First-principles data

LAK run on NiAs-type TiS, uniaxial [112̄0] strain of +3% finished: V/N = 15 A^3/atom; vs experimental value: unstrained TiS (P63/mmc): volume = 15.18 Å³/atom (diffraction)
DFT (LDA) run on graphite (C) in P63/mmc, -2.4% biaxial strain in the (0001) plane finished: V/N = 8 A^3/atom; vs experimental value: unstrained C (P63/mmc): volume = 8.82 Å³/atom (diffraction)
DFT (PBEsol) run on strontium titanium tin oxide Sr₂TiSnO₆ in P4/mmm finished: V/N = 13 A^3/atom
DFT (r2SCAN) run on TiHfLaNaO₆ in F4̄3m finished: V/N = 13 A^3/atom
DFT (LDA) run on tin carbide SnC in Fm3̄m finished: V/N = 13 A^3/atom
DFT (PBEsol) run on tantalum ruthenium nitride TaRuN₂ in P3m1 finished: V/N = 12 A^3/atom
DFT (PBEsol) run on Sc₂CS in P3m1 finished: V/N = 19 A^3/atom
DFT (LDA) run on ordered Sn₀.₅Ge₂.₅N₄ in R3̄m, at 8 GPa finished: V/N = 10 A^3/atom
DFT (PBEsol) run on lanthanum yttrium aluminum oxide LaYAl₂O₆ in I4̄2m finished: V/N = 10 A^3/atom
rigid-ion Morse (force field) run on barium titanium tin oxide Ba₂TiSnO₆ in Amm2, uniaxial [001] strain of +1% (remark: doubtful) finished: V/N = 14 A^3/atom
rVV10 run on CrMo₃S₄Se₄ in P3m1, uniaxial [112̄0] strain of +0.8% finished: V/N = 20 A^3/atom
DFT (PBE) run on ordered Hf₀.₂₅Ti₀.₇₅Si₀.₇₅Ge₀.₂₅ in Pm finished: V/N = 16 A^3/atom
DFT (PBEsol) run on hollandite Ru₄RbO₈ finished: V/N = 12 A^3/atom
PET-MAD-S 1.6 (machine-learned potential) run on MgPb₂Se₂Te in P3̄m1, uniaxial [0001] strain of +1.6% finished: V/N = 28 A^3/atom
vdW-DF-C09 run on 4H-SiC in P63mc finished: V/N = 11 A^3/atom; vs experimental value: SiC (R3m): volume = 10.33 Å³/atom (diffraction)
DFT (r2SCAN) run on intermetallic PdCu₃InBi in P6̄m2, at 2 GPa finished: V/N = 17 A^3/atom
PET-OMAD-S (machine-learned potential) run on ScNbN2O in Cmmm, +1% uniaxial strain along [010] finished: V/N = 16 A^3/atom
PBE+U run on Mn₂LiAsO₆ in Cmm2 finished: V/N = 11 A^3/atom
AM05 run on hcp Cd in P6₃/mmc, (0001) in-plane biaxial strain of +1% finished: V/N = 21 A^3/atom; vs experimental value: unstrained Cd (P63/mmc): volume = 21.59 Å³/atom (diffraction)
DFT (PBEsol) run on ordered KCl₀.₅Br₀.₅ in R3̄m, (0001) in-plane biaxial strain of +0.5% finished: V/N = 33 A^3/atom
DFT (PBEsol) run on Mn2CoNiGe2 in P-6m2, -0.5% biaxial strain in the (0001) plane finished: V/N = 12 A^3/atom
DFT (PBEsol) run on lead zinc selenide PbZnSe₂ in R3m, at 4.5 GPa finished: V/N = 26 A^3/atom
PET-OMat-S (machine-learned potential) run on potassium thallium aluminum fluoride KTlAl₂F₈ in Cmmm, (001) in-plane biaxial strain of -1% finished: V/N = 14 A^3/atom
DFT (PBE) run on calcium zinc oxide Ca₄ZnO₅ in I4/mmm, uniaxial [001] strain of +1.6% finished: V/N = 14 A^3/atom
DFT (PBE) run on AlV₂C MAX phase in P6₃/mmc finished: V/N = 12 A^3/atom
DFT (PBE) run on ordered CdSe₀.₂Te₀.₈ in I4̄ finished: V/N = 35 A^3/atom
PET-OMAD-S (machine-learned potential) run on hexagonal Ta5Si3 in P63/mcm, -1% biaxial strain in the (0001) plane finished: V/N = 16 A^3/atom; vs experimental value: unstrained Ta5Si3 (I4/mcm): volume = 15.76 Å³/atom (diffraction)
DFT (r2SCAN) run on PbMgS2 in P3m1 finished: V/N = 28 A^3/atom
rev-vdW-DF2 run on platinum palladium silicide PtPdSi₂ in Pmc2₁, uniaxial [001] strain of -1% finished: V/N = 15 A^3/atom
SevenNet-0 (machine-learned potential) run on HfSiC2 in P63mc finished: V/N = 13 A^3/atom
GFN1-xTB (tight binding) run on 2H-WSe₂, (0001) in-plane biaxial strain of +2% finished: V/N = 19 A^3/atom; vs experimental value: unstrained WSe2 (P63/mmc): volume = 20.15 Å³/atom (diffraction)
DFT (PBEsol) run on pyrochlore Hf₂Lu₂O₇ in Fd3̄m finished: V/N = 13 A^3/atom